Computed values

rhombohedral Bi2ZnGeO6 (R3, No. 146) by HSEsol => computed smallest direct gap 4.446 eV
cubic ZrPbO3, starting from the Pm-3m structure by SevenNet-l3i5 (machine-learned potential) => V/N 14.9 Å3/atom; vs expt.: ZrPbO3 (Pbam): volume 14.27 Å³/atom (100 K, diffraction)
KAg2PS4 (I-42m), at 4 GPa by PET-MAD-S 1.6 (machine-learned potential) => V/N 20.7 Å3/atom; vs expt.: KAg2PS4 (I-42m) at ambient pressure: volume 22.56 Å³/atom (diffraction)
rock-salt TiC (Fm-3m), +1% biaxial strain in the (111) plane by PBEsol => unit-cell parameter a 4.314 Å, density 4.953 g/cm³, average nearest-neighbor distance ⟨dNN⟩ 2.157 Å, minimum first-shell coordination distance d_min of Ti 2.157 Å, first-shell Ti bond distance (max.) 2.157 Å, out-of-plane strain ε⊥ for the (111) orientation -0.630 %; vs expt.: unstrained TiC (Fm-3m): a = 4.32 Å; unstrained TiC (face centered cubic, Fm-3m): density 4.92 g/cm³